Computed values

Ge1 Hf1 N4 Si1 (P21/m, no. 11) was studied in LAK (remark: doubtful: it includes the strain energy of another functional's geometry), where its formation energy equals -0.98 eV per atom.

Within r²SCAN+rVV10, Al1 Ga3 N3 P1 (Cm, no. 8) is found to have a formation energy of -0.63 eV per atom.

C3 Si1 (C2, no. 5) was studied in r²SCAN, where its formation energy equals 0.93 eV per atom.

Within WC, B2AsSb (R3m) is found to have a formation energy of 0.23 eV per atom.

As2 Ga5 P1 Sb2 (R3m, no. 160) was studied in PW91 (remark: doubtful: it includes the strain energy of another functional's geometry), where its formation energy equals -0.23 eV per atom.

V2TaNbS8 (Immm) was studied in GGA-PBE (remark: doubtful: it includes the strain energy of another functional's geometry), where its formation energy equals -0.81 eV per atom.

Al1 Ga1 In1 O6 Y1 (R3, no. 146) was studied in GGA-PBE (remark: doubtful: it includes the strain energy of another functional's geometry), where its formation energy equals -2.39 eV per atom.

Within revPBE, Al1 In2 N4 Sc1 (Cmmm, no. 65) (remark: doubtful: it includes the strain energy of another functional's geometry) is found to have a formation energy of -0.30 eV per atom.

Within RPBE, Al1 In1 O14 Sc2 Si4 (C2, no. 5) (remark: doubtful: it includes the strain energy of another functional's geometry) is found to have a formation energy of -2.65 eV per atom.

Ga2Al2As3P (Pm) was studied in GGA-PBEsol, where its formation energy equals -0.40 eV per atom.

Within LDA, Nb1 Se2 (P63/mmc, no. 194) (remark: doubtful: it includes the strain energy of another functional's geometry) is found to have a formation energy of -0.88 eV per atom.

Within LDA, AgCu5Sn2 (Pmm2) (remark: doubtful: it includes the strain energy of another functional's geometry) is found to have a formation energy of 0.06 eV per atom.

Within r²SCAN, Bi1 Sb1 Sn1 Te4 (R3m, no. 160) (remark: doubtful: it includes the strain energy of another functional's geometry) is found to have a formation energy of -0.22 eV per atom.

Within GGA-PBE, C1 In2 S1 (P3m1, no. 156) is found to have a formation energy of 0.23 eV per atom.

Within MACE-MPA-0 (machine-learned potential), Ni3 Pd1 Si4 (Pm, no. 6) is found to have a formation energy of -0.50 eV per atom.

Within GGA-PBEsol, Au5 Cu1 Ni2 (P2/m, no. 10) (remark: doubtful: it includes the strain energy of another functional's geometry) is found to have a formation energy of 0.09 eV per atom.

Within PBE+D4, Li3 P1 S1 Se3 (Cm, no. 8) is found to have a formation energy of -0.79 eV per atom.

Cs2 F1 H1 (R-3m, no. 166) was studied in SevenNet-0+D3(BJ) (machine-learned potential), where its formation energy equals -1.45 eV per atom.

Within GGA-PBE, Cd3 Ge1 In2 O8 (Cm, no. 8) (remark: doubtful: it includes the strain energy of another functional's geometry) is found to have a formation energy of -1.28 eV per atom.

Within GGA-PBE, Ge1 Sn1 (P63/mmc, no. 194) (remark: doubtful: it includes the strain energy of another functional's geometry) is found to have a formation energy of 0.29 eV per atom.

Within GGA-PBEsol, C5 Hf2 W1 Zr2 (R-3m, no. 166) is found to have a formation energy of -0.78 eV per atom.

Within MACE-MPA-0 (machine-learned potential), Al1 As3 Ga2 In1 Sb1 (Cm, no. 8) is found to have a formation energy of -0.29 eV per atom.

Within GGA-PBEsol, La2Ru6SiGe3 (P-6m2) is found to have a formation energy of -0.48 eV per atom.

Hf2 S1 Se2 Te1 (P3m1, no. 156) was studied in RPBE (remark: doubtful: it includes the strain energy of another functional's geometry), where its formation energy equals -1.20 eV per atom.

Cd8 Se7 Te1 (P3m1, no. 156) was studied in PW91 (remark: doubtful: it includes the strain energy of another functional's geometry), where its formation energy equals -0.61 eV per atom.

Within optB86b-vdW, theta-TaN (P-6m2, no. 187) (remark: doubtful: it includes the strain energy of another functional's geometry) is found to have a formation energy of -1.36 eV per atom. Measurements on TaN (hexagonal) find a formation enthalpy of -251 kJ/mol (298 K).

Within GGA-PBEsol, GaAl5P3As3 (P3m1) is found to have a formation energy of -0.47 eV per atom.

wurtzite InP (P63mc, no. 186) was studied in MACE-MPA-0+D3(BJ) (machine-learned potential), where its formation energy equals -0.17 eV per atom. In the lab, InP (F-43m) shows a formation enthalpy of -75 kJ/mol (298 K, thermochemical tables).

Within MACE-MPA-0 (machine-learned potential), Mg1 O2 Pb1 (P4mm, no. 99) (remark: doubtful: it includes the strain energy of another functional's geometry) is found to have a formation energy of -1.80 eV per atom.

A freestanding sheet of Mo1 S4 W1 (C2/m, no. 12) (1 layer) was studied in PET-OMAD-S+D3(BJ) (machine-learned potential), where its formation energy equals -0.90 eV per atom.

Within PW91, Hf1 O3 Zn1 (R3c, no. 161) (remark: doubtful: it includes the strain energy of another functional's geometry) is found to have a formation energy of -2.63 eV per atom.

A freestanding sheet of orthorhombic WTe2 (1 layer) was studied in LDA (remark: doubtful: it includes the strain energy of another functional's geometry), where its formation energy equals -0.07 eV per atom.